Calculations on zinc tantalate in #136 with r²SCAN (remark: doubtful) yield a me* of 1.45 mₑ. Calculations on As4 Ge2 Hg1 Mg1 in #82 (-1.2% uniaxial strain parallel to [001]) with PBEsol yield a computed band gap of 0.00 eV. With r²SCAN, we obtain for Zr2VAl3 intermetallic in #166 an a-axis lattice constant of 5.309 angstrom, a length of lattice vector c of 13.06 angstrom, a ρ_calc of 4.912 g/cc and an average distance from each atom to its closest neighbor of 2.802 angstrom. Calculations on Cd1 Ge1 Se4 Zn1 in #82 (uniaxial ε_[100] = +2.4%, ε⊥ = 0) with PBEsol yield a computed band gap of 0.77 eV. With PBEsol, we obtain for A15 trichromium silicide (biaxial ε∥ = -3.6%, (110) plane) an average DOS within approximately ±0.2 eV of the Fermi level of 0.626 states/eV per atom, a strain-induced change in total energy of 52.47 meV atom⁻¹ and an avg. in-plane stress (+ = tension) of -22.06 GPa. With HISS+SOC, we obtain for Mg3Sc6HfTi2 in Cmmm a volume of 22.8 Å³ per atom. Calculations on CsLi2N (cesium lithium nitride) in #1 with r²SCAN yield a volume of 21.0 Å³ per atom. Calculations on In3GaAl2N6 (indium gallium aluminum nitride) in #156 with PBEsol yield a computed lowest direct band-gap energy E_dir of 0.460 eV. With PBEsol+DMFT, we obtain for V3N2 (vanadium nitride) in #167 a max. long-lived d moment (PM state) of 0.194 μ_B, a highest instantaneous on-site magnetic moment of the d electrons of 1.777 μ_B and a ratio of the quasiparticle effective mass to the band mass of 1.315. With PBEsol, we obtain for Au2 In2 Mg2 Sc1 Zr1 in #115 (remark: without LO-TO splitting) a top zone-centre optical mode of 252 cm-1. With HSE06, we obtain for Ba3MgAg2 intermetallic in #123 (constrained to the Ca3MgAg2 lattice) a computed band gap of 0.00 eV. Calculations on Ca2PtIn intermetallic in #123 with PET-MAD-S 1.6 (machine-learned potential) yield a G_VRH of 23.77 GPa, an E_Hill of 61.50 GPa, a C11 of 80.13 GPa, a C12 of 31.62 GPa, a C13 of 44.03 GPa and a C33 of 52.82 GPa. Calculations on MnNi3Ga2 intermetallic in #164 with SevenNet-0 (machine-learned potential) yield a C44 of 22.21 GPa, a ν (Hill average) of 0.399, a longitudinal wave velocity of the polycrystalline aggregate of 4.721 km/s, a transverse sound velocity vt of the polycrystalline aggregate of 1.938 km/s and a Debye temperature from elastic constants of 283.3 K. With HSE06, we obtain for HfMoTi2N4 (hafnium molybdenum titanium nitride) in #47 an average DOS within approximately ±0.2 eV of the Fermi level of 0.310 states/eV per atom. Calculations on tetragonal CHN in I4mm (at 6 GPa) with r2SCAN+D3(BJ) (remark: without LO-TO splitting) yield a top zone-centre optical mode of 3159 cm-1. With PBEsol+SOC, we obtain for Pt3Al intermetallic in #225 (constrained to the Cu3Al lattice) an average DOS within approximately ±0.2 eV of the Fermi level of 0.564 states/eV per atom. Calculations on Lu1 Na1 O6 P2 in #146 with GAM (remark: doubtful: it includes the strain energy of another functional's geometry) yield a ΔEf of -2.08 eV/atom. Calculations on Ag2 Ga4 Hg1 Y2 Zn1 in #21 with LDA yield a ΔEf of -0.47 eV/atom. With HSE06, we obtain for SrSnS2 (strontium tin sulfide) in #8 a me* of 0.20 mₑ. With r²SCAN, we obtain for Fr2LuInI6 (francium lutetium indium iodide) in #225 an a-axis lattice constant of 12.58 angstrom, a ρ_calc of 4.999 g/cc, an average distance from each atom to its closest neighbor of 3.300 angstrom and a mean separation ⟨d⟩ between francium and its 12 closest neighbors of 4.450 angstrom. Calculations on S2 Se3 Sn4 Te3 in #8 with BEEF-vdW (remark: doubtful: it relaxed to a cell whose proportions differ from the given one's by over 8%) yield an average DOS within approximately ±0.4 eV of the Fermi level of 0.239 states/eV per atom and a mixing enthalpy with respect to P3m1 Sn4S5Se3 and P3m1 Sn4Te5Se3 of 1.902 meV atom⁻¹. Calculations on Ca2FeCo3Si4 in C222 with HSE06 yield a computed band gap of 0.00 eV. Calculations on SrMg2Cu2 intermetallic in #139 with HSE06 yield a K0 of 41 GPa. With HSE06, we obtain for PbCdSn2Se4 in P2/m (+0.75% uniaxial strain along [100]) a computed band gap of 0.00 eV. With r²SCAN, we obtain for Sc3AuGa3Si2 (scandium gold gallium silicide) in #189 a basal-plane resistivity due to electron-phonon scattering at 300 K of 66.20 μΩ-cm, a phonon contribution to the c-axis resistivity at 300 K of 137.1 μΩ-cm, a total EPC strength λ of 1.060 and a conduction-electron mean free path at 300 K of 2.343 nm. Calculations on CaPb2I6 (calcium lead iodide) in #12 with HSE06 yield a computed band gap of 3.30 eV. Calculations on chalcopyrite BeSnAs2 in #122 with sX-LDA yield a computed lowest direct band-gap energy E_dir of 1.274 eV. Calculations on BeMgSn2As4 (beryllium magnesium tin arsenide) in #121 with PBEsol yield a C44 of 39.97 GPa, a ν (Hill average) of 0.283, a longitudinal wave velocity of the polycrystalline aggregate of 4.527 km/s, a transverse sound velocity vt of the polycrystalline aggregate of 2.490 km/s and a Debye temperature from elastic constants of 284.7 K. Calculations on Cu3Sn intermetallic in #194 with r²SCAN yield an a-axis lattice constant of 5.537 angstrom, a length of lattice vector c of 4.239 angstrom, a ρ_calc of 9.129 g/cc, an average distance from each atom to its closest neighbor of 2.610 angstrom, a distance from copper to the closest atom in its first coordination shell of 2.572 angstrom and a maximum first-shell bond length around copper of 2.965 angstrom. As measured, Cu3Sn (orthorhombic Cu3Ti type, Pmmn) has a density of 8.9 g/cm³. Calculations on HfRu2Sb (hafnium ruthenium antimonide) in #123 with PET-MAD-S 1.6 (machine-learned potential) (remark: without LO-TO splitting) yield a top zone-centre optical mode of 200 cm-1. With HSE06, we obtain for CdY2PbO6 (cadmium yttrium lead oxide) in #146 a ΔEf of -2.30 eV/atom. Calculations on hexagonal indium mononitride (-1.6% uniaxial strain parallel to [11-20]) with AM05 yield a volume of 15.7 Å³ per atom. As measured, unstrained InN (P63mc) has a volume of 15.39 Å³/atom (diffraction).